Simulation summary

hexagonal indium(III) arsenide (InAs) [P6_3mc], cell parameters taken from InSb by GGA-PBE (remark: without LO-TO splitting) -> highest zone-center phonon frequency 151 cm⁻¹ [lab value: unstrained InAs (F-43m): highest zone-centre phonon = 216.3 cm⁻¹ (Raman line scan)]
hexagonal Au3 Mg1 [P6_3/mmc] by GGA-PBE -> density 14.36 g/cm³, mean distance to the nearest neighbour 2.897 Å, lattice constant a 5.826 Å, lattice constant c 4.841 Å, mean distance from the Au site to its 12 nearest neighbours 2.932 Å
O3-NaRhO2 [R-3m], +3% biaxial strain parallel to (0001) by r²SCAN -> volume 11 Å³ per atom [lab value: unstrained NaRhO2 (R-3m): volume = 10.75 Å³/atom (diffraction)]
L10 NiFe by PW91 -> net magnetic moment 1.6 μB per atom [lab value: Fe0.5Ni0.5 (alloy, Fm-3m): saturation moment per atom = 1.69 μB (experimental value quoted from Swartzendruber et al.)]
orthorhombic ordered W0.75Mo0.25Se2 [Pmm2], +0.8% [100] uniaxial strain by rev-vdW-DF2 -> lattice constant a 3.329 Å, lattice constant b 13.05 Å, lattice constant c 5.712 Å, density 8.557 g/cm³, mean distance to the nearest neighbour 2.542 Å, shortest distance from Mo to its first shell of neighbours 2.543 Å
trigonal ordered Mg0.5Zn0.5O [P3m1], under uniaxial strain of -2.4% in the [11-20] direction, other dimensions fixed by HSE06@PBE -> calculated band gap 3.5 eV [lab value: Mg0.5Zn0.5O (alloy): band gap = 4.5 eV (film, metastable solid solution)]
trigonal Ga1 In1 P1 Sb1 [P3m1], -1.2% biaxial strain parallel to (0001) by PET-OMat-S (machine-learned potential) -> energy relative to the unstrained cell 2.930 meV/atom, mean in-plane stress, positive in tension -1.424 GPa
tetragonal barium monoxide (BaO) [P4/nmm] by GW (G0W0 from PBE) -> calculated band gap 4.6 eV [lab value: BaO (Fm-3m): band gap = 4.2 eV (single crystal)]
cubic ordered Sn0.25Si0.75C [P-43m], under 8 GPa by GGA-PBEsol -> lattice constant a 4.466 Å, density 4.678 g/cm³, mean distance to the nearest neighbour 1.914 Å, shortest distance from Si to its first shell of neighbours 1.890 Å, longest distance from Si to its first shell of neighbours 1.890 Å, change in volume -3.703 %
trigonal ordered In0.25Al0.75N [P3m1] by HSE06@PBE -> calculated smallest direct gap 2.582 eV
Cu3NiO3 [R-3c] by PBE+U -> formation energy -0.6 eV per atom
Pt3TeSSe4, sheet, +1.6% uniaxial strain along a shortest lattice vector by GGA-PBE -> calculated band gap 1.2 eV
trigonal Ga4 N3 P1 [P3m1], -3% biaxial strain parallel to (10-10) by GFN1-xTB (tight binding) -> volume 15 Å³ per atom
In5Sc3N8 [Cmm2], -0.75% biaxial strain in the (010) plane by GGA-PBEsol -> energy relative to the unstrained cell 1.282 meV/atom, mean in-plane stress, positive in tension -1.707 GPa
Si2GeSb4 [P21/m] by GGA-PBE -> lattice constant a 11.01 Å, lattice constant b 4.116 Å, lattice constant c 11.11 Å, density 4.424 g/cm³, mean distance to the nearest neighbour 2.666 Å, β of the conventional cell 113.3 °
briartite (Cu2FeGeS4) by PBE+rVV10L -> net magnetic moment 0.5 μB per atom